Calculated properties

[PBE0] LaScSi2O7 [C2, #5]: computed smallest direct gap = 7.491 eV
[DFT-LDA] ScIn2GaN4 (scandium indium gallium nitride) [Cm, #8], -0.5% equibiaxial strain in (001): computed smallest direct gap = 1.090 eV
[WC] wurtzite AlP [P63mc]: computed smallest direct gap = 2.344 eV; vs expt.: AlP (F-43m): smallest direct gap 3.6 eV (298 K, at zone centre)
[vdW-DF] AgCuHgI4 (silver copper mercury iodide) [P222, #16]: computed smallest direct gap = 0.791 eV
[GGA-PBEsol] ScAlO3 (scandium aluminate) [P6_3/mmc, #194]: computed smallest direct gap = 4.413 eV
[WC] Cu3TeS3Cl [R3m, #160], biaxially strained by +3% in the (0001) plane, cell otherwise fixed: computed smallest direct gap = 0.778 eV
[GLLB-SC] CuAu-ordered GaAlAs2 [P-4m2]: computed smallest direct gap = 1.863 eV
[MS2] ordered Sn0.5Ge0.5S, two-dimensional (2D) nanosheet: computed smallest direct gap = 1.487 eV
[GW (G0W0 from PBEsol)] wurtzite silicon carbide: computed smallest direct gap = 4.973 eV; vs expt.: SiC (3C, F-43m): smallest direct gap 6.0 eV (298 K)
[GW (G0W0 from PBE)] cubic perovskite LaAlO3, uniaxially strained by +3% along [110]: computed smallest direct gap = 4.586 eV; vs expt.: unstrained LaAlO3 (R-3c): band gap 5.6 eV (single crystal, optical measurement)
[GGA-PBEsol] HfSeO, two-dimensional (2D) nanosheet: computed smallest direct gap = 1.619 eV
[HSE06+D3(BJ)] In2GaAl2P5 (indium gallium aluminum phosphide) [R3m, #160], +1% equibiaxial strain in (10-10): computed smallest direct gap = 1.879 eV
[HSE06@PBE] HfGe2SiO8 [P3]: computed smallest direct gap = 6.138 eV
[PBE0@PBE] ordered WS0.5Se1.5 [Pmn2_1, #31], -2.25% equibiaxial strain in (001): computed smallest direct gap = 2.137 eV
[WC] ordered In0.8Ga0.2P [R3m, #160]: computed smallest direct gap = 0.547 eV; vs expt.: In0.8Ga0.2P (alloy, F-43m): band gap 1.54 eV (single crystal, 300 K, direct, absorption)
[HSE06@PBE] Mg2PbSiP4 [I-4], at 10 GPa: computed smallest direct gap = 2.327 eV